DFT results

Compound  Space group  Case  Theory  Remark  Result  lab value
HgCl  I4/mmm  -  r²SCAN  -  lattice constant a 4.518 Å; lattice constant c 11.065 Å  a = 4.459, c = 11 Å (tetragonal)
tetragonal spinel Mn2O4Zn  -  -  RPBE  without LO-TO splitting  highest zone-center phonon 622 cm⁻¹  highest zone-centre phonon = 679 cm⁻¹ (tetragonal spinel, ceramic, 300 K, micro-Raman scattering)
KSbSe2  P-1  on the r2SCAN+rVV10 structure  r2SCANh  -  computed least direct gap 2.22 eV  -
Bi12O20Ti  I23  -  r2SCAN+rVV10  -  cohesive energy 4.35 eV per atom  -
cubanite (CuFe2S3)  Pnma  -  r2SCAN+rVV10  -  bulk modulus 73 GPa  bulk modulus = 55.3 GPa (cubanite, single crystal, isothermal, pressure derivative assumed 4, static compression)
hexagonal Si2V  -  -  LDA  -  longitudinal speed of sound 9.18 km/s; transverse speed of sound 5.75 km/s; Debye temperature 819 K  longitudinal speed of sound = 8.757 km/s (ultrasonic), transverse speed of sound = 5.54 km/s (by ultrasonic measurement), Debye temperature = 665 K (calorimetric, low-temperature specific heat)
luberoite (Pt5Se4)  -  -  revPBE+D3  -  formation energy -0.3 eV per atom  formation enthalpy = -241.67 kJ/mol
dolomite (C2CaMgO6)  -  -  AM05  -  isotropic shear modulus 44.3 GPa; isotropic Young's modulus 114 GPa; isotropic Poisson's ratio 0.287; elastic constant C11 193 GPa; elastic constant C12 65.0 GPa; elastic constant C13 54.9 GPa  shear modulus = 45 GPa (dolomite, isotropic polycrystalline average), Young's modulus = 116.6 GPa (dolomite), Poisson's ratio = 0.293 (295 K, Voigt-Reuss-Hill average of measured elastic constants), C11 = 204.1 GPa (Brillouin scattering), C12 = 69 GPa (Brillouin scattering), C13 = 57.4 GPa (ultrasonic)